DFT results

formula; symmetry; functional; volume [Å3/atom]; experimental value
tetragonal HfNi₃; I4/mmm, No. 139; r2SCAN; 12.6; -
hexagonal Zr₃C₂Sb; P6₃/mmc, No. 194; r2SCAN; 16.3; -
triclinic PbHg₁₀TcSe₄S₈; P1, No. 1; r²SCAN+rVV10; 24.0; -
triclinic SnGeO₂F₄; P-1, No. 2; HSE06; 12.5; -
BiSb2Te3; P-3m1; r²SCAN+rVV10; 33.3; -
tetragonal YMgInS₄; P4₁22, No. 91; r²SCAN+rVV10; 23.4; -
orthorhombic Mg₂₂SnTe₂₄; Pmm2, No. 25; r2SCAN; 34.2; -
trigonal LaTa₃W₂MoS₁₂; P3, No. 143; r²SCAN+rVV10; 19.6; -
orthorhombic Zn₂SiO₅; Imm2, No. 44; r2SCAN; 13.6; -
triclinic LuSc₂₂MoSe₂₄S₂₄; P1, No. 1; r2SCAN; 21.8; -
orthorhombic Cs₂K₂MgIn₂As₄; Pccm, No. 49; r2SCAN; 33.8; -
orthorhombic Pd₆AsS; Pmc2₁, No. 26; HSEsol; 15.1; -
monoclinic PdBi₃; C2/c, No. 15; r2SCAN; 27.7; -
tetragonal BeSiB₂N₄; I-4, No. 82; HSE06; 7.0; -
YCo3O6; C2/m; r2SCAN; 10.7; -
triclinic Mg₃Hf₅O₁₃; P-1, No. 2; r2SCAN; 11.7; -
tetragonal LaReOsSi₂; I-4m2, No. 119; r2SCAN; 18.2; -
CsThAgPo3; P21/m; r²SCAN+rVV10; 40.7; -
orthorhombic BaIrO₂; Cmcm, No. 63; r2SCAN; 17.3; -
tetragonal La₃Fe₄Si₂B₂I; I-4m2, No. 119; r2SCAN; 19.1; -
triclinic SrAg₄Bi₃MnCr₁₅O₅₆; P1, No. 1; r2SCAN; 14.7; -
cubic Th₂₆N₂₇; Fm-3m, No. 225; r2SCAN; 17.6; -
orthorhombic B₄As₃P; Pmn2₁, No. 31; r2SCAN; 13.2; -
Y2Se3; R-3m; r²SCAN+rVV10; 28.4; -
hexagonal BaSiC₃; P6₃/mmc, No. 194; r2SCAN; 16.3; -
rhombohedral Y₁₁Hf₁₆N₂₈; R-3m, No. 166; r2SCAN; 12.8; -
Fe2Sb; P4/nmm; r2SCAN; 16.3; -
tetragonal Cu₂S; -; r²SCANh; 14.7; volume = 15.02 Å³/atom (diffraction)
orthorhombic LaHoSiO₄Te; Pbcm, No. 57; r2SCAN; 15.8; -
hexagonal Pt₄Cu₃Au₁₂; P6₃/m, No. 176; r2SCAN; 16.2; -
monoclinic PbGe₁₂Si₁₁O₄₈; C2, No. 5; r2SCAN; 13.2; -
K2Na6ThTe6; R-3; r²SCAN+rVV10; 33.8; -